Simulation summary

Pb3SnTi2O9 (Cmmm, no. 65), 1.5 GPa / DFT-r2SCAN / longest distance from Sn to its first shell of neighbours 2.052 Å / change in volume -0.826 %
zinc tin nitride (ZnSnN2) (P-6m2, no. 187) / PBE+D3(BJ) / volume 14.9 Å³/atom
AlB2N3 (C2/m, no. 12) / PET-OMAD-S (machine-learned potential) (remark: doubtful: it includes the strain energy of another functional's geometry) / formation energy -0.98 eV/atom
Nb (Im-3m), at 6 GPa / DFT-PBEsol / density of states within about 0.2 eV of the Fermi level 1.440 states/eV per atom / mean Fermi velocity 5.876 10⁵ m/s / Drude plasma energy (mean over directions) 9.692 eV / resistivity times mean free path, ρλ (mean over directions) 3.742 10⁻¹⁶ Ω m² [observed: Nb (Im-3m) at ambient pressure: plasma energy 7.91 eV (from infrared Drude fit, optical), product of resistivity and mean free path 3.7 10⁻¹⁶ Ω m² (the empirical constant of Goodman and Kuhn)]
LaLuAl2O6 (R32, no. 155), biaxially strained by +3% in the (0001) plane, cell otherwise fixed / DFT-PBE / mean distance to the nearest neighbour 2.035 Å / shortest distance from Al to its first shell of neighbours 1.942 Å / longest distance from Al to its first shell of neighbours 1.988 Å
Ba3B6Ge2O16 (P-1, no. 2), (001) plane strained biaxially by +1% / DFT-PBEsol / longest distance from O to its first shell of neighbours 1.513 Å / strain normal to the (001) plane -0.509 %
GeSnO3 (Pm-3m, no. 221) / vdW-DF-cx / volume 13.0 Å³/atom
CoAgAl2 (P4/mmm, no. 123), (001) plane strained biaxially by -1% / DFT-PBE / magnetic moment 0.12 μB/atom
Pd (Fm-3m), -1% biaxial strain in the (001) plane / DFT-r2SCAN / volume 14.9 Å³/atom [observed: unstrained Pd (Fm-3m): volume 14.75 Å³/atom (diffraction)]
ordered MnS0.5Se0.5 (C222, no. 21) / SevenNet-l3i5 (machine-learned potential) (remark: doubtful) / volume 24.3 Å³/atom
WSSe (P-6m2, no. 187), (0001) plane strained biaxially by +0.8% / PET-MAD-S 1.6+D3(BJ) (machine-learned potential) / energy relative to the unstrained cell 2.145 meV/atom / mean in-plane stress, positive in tension 2.195 GPa
Y2Fe2Co15 (R-3m, no. 166) / DFT-PBE / volume 12.7 Å³/atom
Zr6TiN7 (R-3m, no. 166), (0001) plane strained biaxially by +0.5% / DFT-r2SCAN / density of states within about 0.4 eV of the Fermi level 0.328 states/eV per atom
TiSi3C4 (P3m1, no. 156) / GFN1-xTB (tight binding) / electron effective mass 1.38 m_e
Hf3VCN3 (Amm2, no. 38), +3% shear deformation between [010] and [001] / DFT-PBE / density of states within about 0.2 eV of the Fermi level 0.363 states/eV per atom / spin polarisation near the Fermi level 12.74 % / largest spin moment on one atom 0.941 μB / energy relative to the unstrained cell 4.808 meV/atom / shear stress 4.492 GPa
PbAl2TiO6 (R32, no. 155), 6 GPa / DFT-HSE06 / computed smallest direct gap 2.005 eV